Relaxed structures from a DFT study of Co on Mo's site in MoSe2 (P63/mmc)

They can include metastable forms and reference structures, such as a clean host or a free molecule. Learned potentials proposed many of the starting structures, and made any amorphous part.

A periodic cell (CoMo17Se36, charge +1), relaxed in HSE06 with forces of up to 0.16 eV/Å left:
54
Lattice="9.916 0 0 4.958 8.5875 0 0 0 13.0926" pbc="T T T"
Se 4.962 0.953 1.627
Se 3.273 3.797 1.643
Se 6.616 3.811 1.63
Se 9.909 3.895 1.629
Se 4.957 6.645 1.623
Se 8.278 6.691 1.603
Se 11.562 6.711 1.605
Se 1.616 0.917 1.678
Se 8.36 0.976 1.713
Mo 3.305 1.875 3.27
Mo 6.598 1.913 3.27
Co 9.903 2.02 3.269
Mo 4.948 4.747 3.27
Mo 8.265 4.814 3.271
Mo 11.533 4.826 3.27
Mo 6.634 7.551 3.268
Mo 9.922 7.644 3.269
Mo 13.213 7.569 3.269
Se 8.36 0.975 4.826
Se 1.616 0.919 4.862
Se 4.963 0.952 4.912
Se 3.273 3.797 4.897
Se 6.616 3.81 4.911
Se 9.909 3.897 4.911
Se 4.958 6.645 4.914
Se 8.278 6.692 4.936
Se 11.563 6.711 4.933
Se 3.305 1.905 8.18
Se 6.612 1.905 8.181
Se 9.917 1.908 8.182
Se 4.958 4.767 8.183
Se 8.263 4.769 8.181
Se 11.569 4.77 8.18
Se 6.61 7.631 8.181
Se 9.916 7.633 8.183
Se 13.223 7.633 8.181
Mo 1.657 0.956 9.816
Mo 4.962 0.957 9.816
Mo 8.27 0.957 9.816
Mo 3.308 3.817 9.816
Mo 6.616 3.817 9.816
Mo 9.92 3.82 9.816
Mo 4.963 6.681 9.817
Mo 8.267 6.681 9.816
Mo 11.574 6.682 9.816
Se 4.958 4.767 11.45
Se 9.917 7.632 11.449
Se 3.305 1.906 11.453
Se 6.613 1.905 11.452
Se 9.917 1.908 11.45
Se 8.263 4.769 11.45
Se 11.569 4.77 11.451
Se 6.611 7.632 11.451
Se 13.222 7.632 11.451

A periodic cell (CoMo17Se36, net moment 1 μB), relaxed in HSE06:
54
Lattice="9.916 0 0 4.958 8.5875 0 0 0 13.0926" pbc="T T T"
Se 4.963 0.938 1.613
Se 6.605 3.822 1.636
Se 4.956 6.666 1.64
Se 8.281 6.689 1.598
Se 11.549 6.694 1.611
Se 1.669 0.905 1.664
Se 8.353 0.991 1.743
Se 3.269 3.798 1.651
Se 9.878 3.866 1.655
Mo 3.332 1.87 3.274
Mo 6.554 1.919 3.275
Co 9.967 1.952 3.273
Mo 4.939 4.756 3.274
Mo 8.225 4.834 3.275
Mo 11.54 4.817 3.274
Mo 6.659 7.555 3.273
Mo 9.913 7.633 3.274
Mo 13.189 7.567 3.273
Se 8.354 0.991 4.803
Se 1.668 0.906 4.883
Se 4.962 0.937 4.935
Se 3.269 3.797 4.897
Se 6.605 3.822 4.914
Se 9.879 3.868 4.896
Se 4.957 6.667 4.907
Se 8.281 6.69 4.95
Se 11.55 6.693 4.936
Se 3.304 1.907 8.183
Se 6.612 1.908 8.184
Se 9.917 1.909 8.184
Se 4.956 4.77 8.185
Se 8.262 4.77 8.184
Se 11.567 4.77 8.183
Se 6.609 7.633 8.184
Se 9.916 7.634 8.186
Se 13.221 7.635 8.184
Mo 1.656 0.957 9.82
Mo 4.962 0.959 9.82
Mo 8.269 0.959 9.82
Mo 3.307 3.819 9.82
Mo 6.613 3.82 9.82
Mo 9.919 3.82 9.82
Mo 4.961 6.682 9.82
Mo 8.265 6.682 9.82
Mo 11.573 6.682 9.82
Se 3.304 1.907 11.458
Se 6.612 1.907 11.457
Se 9.917 1.909 11.457
Se 4.956 4.769 11.456
Se 8.262 4.77 11.456
Se 11.568 4.77 11.457
Se 6.609 7.632 11.456
Se 9.917 7.633 11.454
Se 13.221 7.634 11.457

A periodic cell (CoMo17Se36, net moment 1 μB), relaxed in DD-RSH-CAM with forces of up to 0.23 eV/Å left:
54
Lattice="9.916 0 0 4.958 8.5875 0 0 0 13.0926" pbc="T T T"
Se 1.707 0.889 1.649
Se 4.954 0.93 1.591
Se 6.626 3.812 1.649
Se 9.888 3.912 1.642
Se 4.96 6.668 1.638
Se 8.291 6.702 1.583
Se 11.543 6.691 1.595
Se 8.244 0.932 1.692
Se 3.285 3.807 1.657
Mo 3.364 1.865 3.275
Mo 6.521 1.887 3.276
Co 9.973 1.966 3.277
Mo 4.957 4.761 3.273
Mo 11.566 4.846 3.275
Mo 8.236 4.882 3.277
Mo 6.67 7.546 3.267
Mo 13.174 7.549 3.271
Mo 9.91 7.639 3.274
Se 1.709 0.891 4.9
Se 8.246 0.932 4.853
Se 3.288 3.808 4.892
Se 6.625 3.813 4.901
Se 9.888 3.923 4.913
Se 4.961 6.67 4.902
Se 4.953 0.928 4.959
Se 8.286 6.708 4.962
Se 11.547 6.693 4.951
Se 3.303 1.908 8.183
Se 6.611 1.908 8.183
Se 9.915 1.908 8.182
Se 4.956 4.769 8.183
Se 8.261 4.77 8.184
Se 11.568 4.769 8.182
Se 6.608 7.632 8.185
Se 9.917 7.634 8.187
Se 13.222 7.633 8.183
Mo 1.654 0.958 9.82
Mo 4.961 0.959 9.82
Mo 8.268 0.958 9.82
Mo 3.308 3.819 9.82
Mo 6.613 3.819 9.82
Mo 9.919 3.82 9.819
Mo 4.961 6.681 9.821
Mo 8.266 6.682 9.82
Mo 11.574 6.681 9.82
Se 3.303 1.908 11.458
Se 6.612 1.907 11.457
Se 9.915 1.908 11.458
Se 4.956 4.768 11.458
Se 8.261 4.769 11.456
Se 11.568 4.769 11.457
Se 6.609 7.632 11.457
Se 9.918 7.633 11.454
Se 13.221 7.633 11.457

A periodic cell (CoMo17Se36, charge -2, atomic moments summing to 4.5 μB), relaxed in r2SCAN+rVV10:
54
Lattice="9.916 0 0 4.958 8.5875 0 0 0 13.0926" pbc="T T T"
Se 1.644 0.953 1.641
Se 4.964 0.952 1.596
Se 8.285 0.968 1.645
Se 3.294 3.812 1.624
Se 6.619 3.819 1.619
Se 9.911 3.822 1.635
Se 4.962 6.686 1.622
Se 8.274 6.691 1.602
Se 11.569 6.693 1.598
Mo 3.339 1.89 3.271
Mo 6.573 1.903 3.268
Co 9.92 1.914 3.27
Mo 4.956 4.77 3.27
Mo 8.256 4.811 3.269
Mo 11.567 4.811 3.269
Mo 6.638 7.606 3.271
Mo 9.918 7.636 3.27
Mo 13.199 7.604 3.272
Se 1.648 0.951 4.903
Se 4.967 0.951 4.944
Se 8.286 0.966 4.895
Se 3.293 3.813 4.915
Se 6.62 3.818 4.917
Se 9.91 3.817 4.901
Se 4.962 6.684 4.921
Se 8.276 6.688 4.938
Se 11.568 6.69 4.942
Se 3.304 1.907 8.152
Se 6.612 1.906 8.152
Se 9.916 1.91 8.154
Se 4.957 4.771 8.156
Se 8.264 4.77 8.153
Se 11.566 4.77 8.152
Se 6.609 7.634 8.152
Se 9.915 7.635 8.156
Se 13.221 7.637 8.151
Mo 1.657 0.956 9.815
Mo 4.962 0.96 9.817
Mo 8.267 0.957 9.816
Mo 3.306 3.818 9.816
Mo 6.615 3.818 9.816
Mo 9.919 3.822 9.816
Mo 4.96 6.685 9.816
Mo 8.264 6.681 9.816
Mo 11.575 6.682 9.815
Se 3.303 1.906 11.48
Se 6.614 1.906 11.481
Se 9.917 1.908 11.477
Se 4.957 4.769 11.476
Se 8.263 4.769 11.479
Se 11.568 4.77 11.479
Se 6.61 7.635 11.479
Se 9.916 7.632 11.476
Se 13.221 7.636 11.479
